With DFT (LDA), we obtain for TiMo [Cmmm] (+2% uniaxial strain along [001]) a density of states within about 0.2 eV of the Fermi level of 1.177 states/eV per atom, a mean Fermi velocity of 4.601 10⁵ m/s, an energy relative to the unstrained cell of 2.751 meV/atom and a uniaxial stress, positive in tension of 3.087 GPa.
With PET-OMAD-S (machine-learned potential), we obtain for fluorite-type CoSi2 [Fm-3m] (+0.75% biaxial strain in the (001) plane) a lowest optical phonon at the zone centre (negative if imaginary) of 320.4 cm⁻¹.
Calculations on Na2HgO2 [I4/mmm] (+2.4% shear strain between [100] and [001]) with DFT (LDA) (remark: doubtful) yield a lowest optical phonon at the zone centre (negative if imaginary) of 103.7 cm⁻¹.
With DFT-PBE, we obtain for SiC [P63/mmc] a formation energy of 0.51 eV per atom. Experiment gives SiC (phase not stated) a formation enthalpy of -65.3 kJ/mol (298 K).
With HSE06@PBE, we obtain for γ-calcium orthosilicate [Pnma] ((010) plane strained biaxially by +2.4%) a computed band gap of 5.92 eV.
With DFT (LDA), we obtain for Sc$_{3}$BSn [Pm-3m] (-1% [111] uniaxial strain) an energy relative to the unstrained cell of 0.947 meV/atom and a uniaxial stress, positive in tension of -1.629 GPa.
Calculations on HPTe$_{3}$ [R-3] with DFT-PBEsol yield a volume of 21.5 Å³ per atom.
Calculations on Sm$_{2}$Ru$_{15}$Co$_{2}$ [R-3m] with DFT-PBE yield a lattice constant a of 8.959 Å and a lattice constant c of 12.87 Å.
Calculations on ordered Ge$_{0.75}$Si$_{0.25}$O$_{2}$ [Cmmm] ((100) plane strained biaxially by +1.5%) with DFT-r2SCAN yield a computed band gap of 2.71 eV.
With AM05, we obtain for Li$_{2}$SrTa$_{2}$S$_{7}$ [I4/mmm] (remark: doubtful: it includes the strain energy of another functional's geometry) a formation energy of -1.13 eV per atom.
Calculations on antiperovskite Ti$_{3}$TlC with DFT-PBEsol yield a computed band gap of 0.00 eV.
With DFT-PBEsol, we obtain for ilmenite-type SnTiO$_{3}$ a density of 4.670 g/cm³, a mean distance to the nearest neighbour of 1.960 Å, a lattice constant a of 5.076 Å, a lattice constant c of 20.51 Å and a mean distance from the Sn site to its 6 nearest neighbours of 2.793 Å. When SnTiO3 (R-3) is measured, a = 5.075 Å (powder X-ray diffraction).
With PW91, we obtain for PtNi3Ge4 [P4/mmm] a density of states within about 0.2 eV of the Fermi level of 0.531 states/eV per atom.
Calculations on Cu3PS2Se2 [C2] with PET-OMat-S (machine-learned potential) yield a lowest optical phonon at the zone centre (negative if imaginary) of 64.06 cm⁻¹.
With DFT (LDA), we obtain for TiVCo$_{2}$Si$_{2}$ [P2$_{1}$/m] ((001) plane strained biaxially by -1%) a lattice constant a of 5.864 Å, a lattice constant b of 3.547 Å, a lattice constant c of 6.780 Å, a density of 6.427 g/cm³, a mean distance to the nearest neighbour of 2.314 Å and a shortest distance from Co to its first shell of neighbours of 2.217 Å.
Calculations on an isolated sheet of ordered TiSnTe$_{0.5}$S$_{1.5}$Se$_{2}$ (in the Hf$_{2}$Sn$_{2}$TeS$_{3}$Se$_{4}$ lattice) with DFT-PBE yield a mean distance to the nearest neighbour of 2.532 Å, a height between the outermost atoms of 3.290 Å and a mean distance from the Ti site to its 6 nearest neighbours of 2.590 Å.
With DFT-r2SCAN, we obtain for PdIr$_{3}$GeSi$_{3}$ [Pm] a volume of 14.7 Å³ per atom.
Calculations on an isolated sheet of ordered SnGePI$_{0.5}$Br$_{0.5}$ with DFT-PBEsol yield a mean electron effective mass of 0.21 electron masses.
Calculations on ordered SrZr$_{0.5}$Ti$_{0.5}$O$_{3}$ [Fm-3m] (-1% [001] uniaxial strain) with DFT-r2SCAN yield an energy relative to the unstrained cell of 1.381 meV/atom and a uniaxial stress, positive in tension of -3.212 GPa.
Calculations on BaInP [I4$_{1}$md] (at a pressure of 1.5 GPa) with DFT-PBEsol yield a volume of 28.0 Å³ per atom.
Calculations on Mo4SSe6Te [Pm] with HSE06@PBE yield a computed band gap of 1.03 eV.
With GW (G0W0 from LDA), we obtain for Janus SnSSe [P3m1] (+1.5% biaxial strain in the (0001) plane) a computed smallest direct gap of 1.459 eV.
With DFT (LDA), we obtain for AlBN$_{2}$ [C2/m] (at a pressure of 4.5 GPa) a volume of 9.2 Å³ per atom.
Calculations on Ga$_{3}$PAs$_{2}$ [Imm2] (-2.25% [001] uniaxial strain) with GFN1-xTB (tight binding) yield an energy relative to the unstrained cell of 2.211 meV/atom and a uniaxial stress, positive in tension of -1.311 GPa.
With AM05, we obtain for wurtzite GaN [P63mc] a computed smallest direct gap of 1.762 eV. Measurements on it find a band gap of 3.39 eV (2H, 300 K).
With DFT-r2SCAN, we obtain for VTaO$_{4}$ [Cmmm] (remark: doubtful: it includes the strain energy of another functional's geometry) a formation energy of -2.92 eV per atom.
Calculations on La$_{3}$FeWO$_{9}$ [P6$_{3}$] with DFT-r2SCAN yield a net magnetic moment of 0.00 μB per atom.
With DFT-PBE, we obtain for Ni$_{2}$MnGa [Fm-3m] a density of states within about 0.2 eV of the Fermi level of 0.686 states/eV per atom, a mean Fermi velocity of 4.222 10⁵ m/s, a spin polarisation near the Fermi level of -32.74 % and a largest spin moment on one atom of 3.399 μB. Measurements on it find an ordered moment of 3.86 μB (L2_1, for Mn).
Calculations on MnFe$_{6}$Pt$_{2}$Pd [P4mm] (uniaxial ε_[001] = +1%, ε$_{⊥}$ = 0) with DFT-PBEsol yield a density of states within about 0.2 eV of the Fermi level of 0.895 states/eV per atom, a spin polarisation near the Fermi level of -16.21 %, a largest spin moment on one atom of 2.902 μB, an energy relative to the unstrained cell of 1.044 meV/atom and a uniaxial stress, positive in tension of 2.734 GPa.
Calculations on ordered Ga$_{0.6}$Al$_{0.4}$P$_{0.6}$As$_{0.4}$ [R3m] with DFT-HSE06 yield a computed smallest direct gap of 2.236 eV.
With DFT (LDA), we obtain for MnNiCl$_{2}$I$_{2}$ [Cm] (+1.6% [001] uniaxial strain) a volume of 23.0 Å³ per atom.
Calculations on Pt2Ni2GeSi3 [Pm] with DFT-PBEsol yield a density of 10.06 g/cm³, a mean distance to the nearest neighbour of 2.332 Å, a lattice constant a of 5.351 Å, a lattice constant b of 3.504 Å, a lattice constant c of 5.849 Å and a β of the conventional cell of 90.28 °.